Calculated properties

[SCAN+rVV10] Sr3CaS4 (Cmmm): calculated min. direct gap = 2.820 eV
[HSE03] KNa2Sb (Fm-3m): calculated min. direct gap = 1.365 eV [observed: band gap 1.0 eV (cubic, AlCu2Mn type, p-type)]
[HSE] BeCdSn2SbAs3 (Cm), biaxial ε∥ = -3.6%, (001) plane (remark: doubtful: the gap is so narrow that the bands may be crossed or inverted): calculated min. direct gap = 0.435 eV
[HSE] Cs2Ba2AsSb (P4mm), at a pressure of 2 GPa: calculated min. direct gap = 1.729 eV
[r2SCANh+SOC] Mg2CdZnTe4 (Amm2): calculated min. direct gap = 2.176 eV
[evGW0@r2SCAN] alpha-CaF2, uniaxially strained by -1.5% along [111]: calculated min. direct gap = 11.60 eV [observed: unstrained CaF2 (Fm-3m): smallest direct gap 12.1 eV (far-UV reflectance)]
[HSE] LaAg2GaS4 (I-4): calculated min. direct gap = 2.838 eV
[TPSS] anatase TiO2, uniaxially strained by +1% along [110]: calculated min. direct gap = 2.474 eV [observed: unstrained TiO2 (anatase, I41/amd): smallest direct gap 3.5 eV]
[mTASK] MgZnSSe (R3m): calculated min. direct gap = 3.477 eV
[r2SCAN+D3(BJ)-ATM] SrCaO2 (I41/amd): calculated min. direct gap = 3.961 eV
[DD-PBE0] GaTaO4 (C2/m), on the lattice of InTaO4: calculated min. direct gap = 6.120 eV
[HISS] CdZn3W4O16 (P2), biaxial ε∥ = -1%, (100) plane: calculated min. direct gap = 5.219 eV
[r2SCAN+rVV10] InAlTe2 (Cm): calculated min. direct gap = 0.581 eV
[HSE] InGaZnO4 (R3m), biaxial ε∥ = -1%, (0001) plane: calculated min. direct gap = 2.968 eV [observed: unstrained InGaZnO4 (R-3m): band gap 3.27 eV (powder, optical gap)]
[LDA] Cs4RbCuO2Te (P4/mmm): calculated min. direct gap = 0.534 eV
[M08-HX] Rb4Na2AsP (P-6m2): calculated min. direct gap = 2.210 eV
[QSGW] Al3P2Sb (I-4m2): calculated min. direct gap = 2.233 eV
[r²SCAN] SrLaAsS (R3m): calculated min. direct gap = 1.310 eV
[HSE] V4Rh4Ga2BiSb (I-4): calculated min. direct gap = 1.164 eV
[HISS] AuCuCl6 (R-3): calculated min. direct gap = 1.432 eV, harmonic average of the effective mass of holes over crystal directions = 0.788 mₑ
[DD-r2SCANH] ScAgSe2 (P-421m): calculated min. direct gap = 1.269 eV
[HSE] GeSe (R-3m), shear strain of +2.4% between the [1-100] and [11-20] directions (remark: doubtful: the gap is so narrow that the bands may be crossed or inverted): calculated min. direct gap = 0.371 eV [observed: unstrained GeSe (Pnma): smallest direct gap 1.15 eV (single crystal, room-temperature absorption)]
[HSE] KAg2Cl3 (Immm): calculated min. direct gap = 3.745 eV
[HISS] RbCdClBr2 (P21/m), biaxial ε∥ = +0.75%, (001) plane: calculated min. direct gap = 4.877 eV